According to DFT (r2SCAN), cubic perovskite KOsO3 has a Poisson's ratio from the Hill-averaged bulk and shear moduli of 0.276, an aggregate compressional wave velocity V_P of 6.875 km s⁻¹, a polycrystalline transverse sound velocity of 3.822 km s⁻¹ and an elastic Debye temperature θ_D of 558.2 K.

At the r2SCAN+D3(BJ) level, C32H30O8S2 (space group P-1, No. 2) (under 1 GPa) (remark: without LO-TO splitting) shows a maximum zone-center phonon frequency (no LO-TO splitting) of 3227 cm^-1.

At the DFT-PBEsol level, CdZnSeTe (space group R3m, No. 160) shows a volume of 28.1 Å3/atom.

According to SCAN+rVV10, Te3As4 (space group R-3m) (+2.4% biaxial strain in the (0001) plane) has a DOS within ~0.2 eV of E_F of 0.145 states/eV per atom, an E_strained − E_unstrained of 9.623 meV/atom and a direction-averaged in-plane stress σ_ip (positive for tension) of 2.521 GPa.

At the r2SCAN+rVV10 level, C7H5NO5 (space group P-1, No. 2) (+1.6% biaxial strain parallel to (100), zero out-of-plane strain) (remark: doubtful) shows an effective mass of electrons of 3.64 mₑ.

At the optB88-vdW level, Hf4SiC5 (space group R3m) (remark: doubtful: it includes the strain energy of another functional's geometry) shows an enthalpy of formation of 0.13 eV per atom.

According to DFT-PBEsol, Rh3Pt4 (space group Immm, No. 71) (under 2 GPa) has a DOS within ~0.2 eV of E_F of 1.729 states/eV per atom.

According to DFT (r2SCAN), NbMoW2Ru4Co8 (space group I4mm, No. 107) (under 7.5 GPa) has an a-axis length of 5.170 Å, a unit-cell edge length c of 14.47 Å, a ρ_calc of 12.30 g cm⁻³, a mean nearest-neighbour distance of 2.517 Å, a shortest Nb–neighbor distance in the first coordination shell of 2.528 Å and a largest Nb–ligand distance in the first coordination shell of 2.667 Å.

According to hybrid DFT (HSE06), LaTi7O12 (space group Im-3, No. 204) (in the unit cell of LaMn7O12) has a net magnetic moment μ of 0.35 Bohr magnetons per atom.

According to DFT-PBEsol, KBe2BO3Cl2 (space group R32, No. 155) has a volume of 16.3 Å3/atom.

At the hybrid DFT (HSE06) level, TlAlPo2 (space group I4/mcm) shows an a-axis length of 8.785 Å, a unit-cell edge length c of 6.990 Å, a ρ_calc of 7.995 g cm⁻³, a mean nearest-neighbour distance of 2.931 Å, a shortest Tl–neighbor distance in the first coordination shell of 3.495 Å and a largest Tl–ligand distance in the first coordination shell of 3.699 Å.

According to revTPSS, HFeOSe (space group Pm, No. 6) (-3% biaxial strain parallel to (010)) has a DOS within ~0.2 eV of E_F of 0.318 states/eV per atom and a maximum site-projected spin moment of 3.580 μB.

According to rVV10, AtIBr2 (space group Cmc21, No. 36) (under 4 GPa) (remark: doubtful: the gap is so narrow that the bands may be inverted) has a reciprocal of the direction-averaged inverse hole effective mass of 1.312 mₑ.

At the SG4 level, Ag8Cu (space group C2/m, No. 12) (+4.5% biaxial strain parallel to (100)) shows a DOS within ~0.2 eV of E_F of 0.276 states/eV per atom.

According to DFT (r2SCAN), Cu2CdSnTe4 (space group I-42m, No. 121) (+3% strain applied along the [110] axis) has an E_strained − E_unstrained of 4.617 meV/atom and a uniaxial stress (tension positive) of 1.632 GPa.

According to hybrid DFT (HSE06), Sc2FeIn4Sn2 (space group I4/mmm, No. 139) has an enthalpy of formation of -0.09 eV per atom.

According to DFT (LDA), Mg4PbP2Bi2 (space group P4/mmm, No. 123) (remark: doubtful: the average over energy may be far from the value at the Fermi level itself, and can even change the other way) has a DOS within ~0.2 eV of E_F of 0.621 states/eV per atom.

According to hybrid DFT (HSE06), Sc4C3 (space group I-43d) (+1.5% biaxial strain in the (001) plane) has a ρ_calc of 3.755 g cm⁻³, a mean nearest-neighbour distance of 2.244 Å, a shortest Sc–neighbor distance in the first coordination shell of 2.241 Å, a largest Sc–ligand distance in the first coordination shell of 2.265 Å and a strain component in the direction normal to (001) of -0.915 %.

According to hybrid DFT (HSE06), Au4Ge (space group I4/m) has a lowest optical phonon frequency at Γ (imaginary shown as negative) of 52.82 cm^-1.

In the lab, unstrained Ta2O5 (Pmmm) shows a volume of 12.73 Å³/atom (diffraction). According to hybrid DFT (HSE06), B-Ta2O5 (space group C2/c) (+2.25% uniaxial strain along [100]) has a volume of 12.1 Å3/atom.

At the PET-MAD-S 1.6+D3(BJ) (machine-learned potential) level, Mg2HfGeO6 (space group R3) (+3.6% uniaxial strain along [0001]) shows a volume of 10.7 Å3/atom.

According to MACE-MPA-0 (machine-learned potential), Ga6NPAs4 (space group Pm) has a bulk modulus of 70 GPa.

At the TASK level, AuS2Cl (space group C2221) shows a reciprocal of the direction-averaged inverse hole effective mass of 1.471 mₑ.

According to r2SCAN+D3(BJ), ZrSeHBr (space group R3m, No. 160) has a reciprocal of the direction-averaged inverse hole effective mass of 0.775 mₑ, a Hill shear modulus of 26.06 GPa, an E_VRH of 65.02 GPa, a second-order elastic constant C11 of 156.9 GPa and a second-order elastic constant C12 of 42.50 GPa.

At the TM level, CdGeO3 (cadmium metagermanate) (space group R-3c, No. 167) shows a reciprocal of the direction-averaged inverse hole effective mass of 1.946 mₑ.

According to DFT-PBEsol, BePb3S2Se2 (space group R3m, No. 160) has a volume of 28.4 Å3/atom.

According to DFT-PBEsol, Fe6B3N2 (space group R-3m, No. 166) (under 6 GPa) has an a-axis length of 3.264 Å, a unit-cell edge length c of 32.73 Å, a ρ_calc of 6.525 g cm⁻³, a mean nearest-neighbour distance of 1.835 Å and an average B-site bond length (first coordination sphere) of 1.974 Å.

At the DFT (r2SCAN) level, Ti3FePdNi3 (space group P4mm, No. 99) (remark: doubtful) shows an enthalpy of formation of -0.28 eV per atom.

At the DFT (r2SCAN) level, Y5LiIn4 (space group P4/mmm) (at 2 GPa) shows a DOS within ~0.2 eV of E_F of 0.606 states/eV per atom.

When MnPd2Ga (Fm-3m) is measured, the formation enthalpy is -218 kJ/mol (L21). According to MACE-MPA-0 (machine-learned potential), MnPd2Ga (space group Fm-3m) has an enthalpy of formation of -0.49 eV per atom.

At the r2SCAN+SOC level, Ti3GaC (space group Pm-3m, No. 221) (+1.5% biaxial strain parallel to (001)) shows a volume of 14.6 Å3/atom.

At the HSE06@PBE level, HBr (hydrogen bromide) (space group I4mm, No. 107) shows a calculated E_g^dir of 5.413 eV.